compound, space group, method, remark, top zone-centre optical mode [cm-1], lab value
Ba4SbAsO, "Cmcm, No. 63", r²SCAN+rVV10, has imaginary modes; without LO-TO splitting, 377, -
SrMnPF, "P4/nmm, No. 129", r²SCAN, without LO-TO splitting, 340, -
Zr4Ni2N, "Fd-3m, No. 227", r²SCAN, without LO-TO splitting, 522, -
LiSmP4O12, C2/c, r²SCAN, without LO-TO splitting, 1320, -
C5H10N2O, "Cc, No. 9", r²SCAN+rVV10, without LO-TO splitting, 3371, -
RbBi3S5, "Pnma, No. 62", r²SCAN+rVV10, without LO-TO splitting, 316, -
lanthanum sulfofluoride, "P63/mmc, No. 194", r²SCAN, without LO-TO splitting, 328, -
BaCuScTe2Se, "Cmcm, No. 63", r²SCAN+rVV10, without LO-TO splitting, 232, -
MnScF5, "C2/c, No. 15", r²SCAN+U, without LO-TO splitting, 593, -
RbNa3Li12Si4O16, "I4/m, No. 87", r²SCAN, without LO-TO splitting, 960, -
Rb2Pd3US6, Fmmm, r²SCAN+U, without LO-TO splitting, 348, -
calcium metatantalate, "C2/m, No. 12", r²SCAN, without LO-TO splitting, 863, -
Ca2MgS3, Immm, r²SCAN, without LO-TO splitting, 283, -
L12 scandium trialuminide, "Pm-3m, No. 221", r²SCAN, without LO-TO splitting, 346, -
Ca2CuO3, Immm, PBEsol+U, without LO-TO splitting, 670, "highest zone-centre phonon = 670 cm⁻¹ (powder, FTIR transmission)"
Ba2SiTe2S2, "P21/m, No. 11", r²SCAN+rVV10, without LO-TO splitting, 511, -